Computed values

Crystal, Symmetry, Case, Method, Remark, Result, measured
GaFeMn2(110) surface, #225, d_slab = 4.1 Å, HSE06, doubtful: it includes the strain energy of another functional's geometry, γ_surf 1.3 J m-2, -
Rb3As2(110) surface, #15, d_slab = 12.6 Å, HSE06, -, density of states within about 0.2 eV of the Fermi energy 0.603 states/eV per atom, -
ZrAuIn, F-43m, "(110) surface, 6.8 Å film", r²SCAN, -, work function 4.2 eV, -
Pd4In3Al, P4/mmm, "neutral Pd-on-In antisite (next to 1 Al, 5 In and 8 Pd), 32-atom cell", HSE06, -, density of states within about 0.4 eV of the Fermi energy 0.282 states/eV per atom, -
Cd3Pb3S4Se2, #8, "point defect In_Cd (next to 4 S), substituted fraction x = 1/9", WC, doubtful, computed largest E_g near the Fermi energy 0.584 eV, -
cadmium gallium oxide (CdGa2O4), #40, "point defect N_O (site 1 of 3), substituted fraction x = 1/24", GW (G0W0@r²SCAN), -, computed largest E_g near the Fermi energy 1.915 eV; computed energy gap between occupied and unoccupied states 1.915 eV, "undoped CdGa2O4 (Fd-3m): band gap = 3.5 eV (powder, diffuse reflectance)"
Ba2SiSe2S2, #11, -, HSE06, -, mass per unit volume 4.285 g cm⁻³; average nearest-neighbour interatomic distance 2.462 angstrom; unit-cell edge length a 6.712 angstrom; lattice parameter b 7.045 angstrom; cell length c 9.090 angstrom; conventional unit-cell parameter β 108.9 deg, -
ZrAuInTe3, #2, "point defect Zn_In, substituted fraction x = 1/6", r²SCAN, -, energy of substitution 1.0 eV, -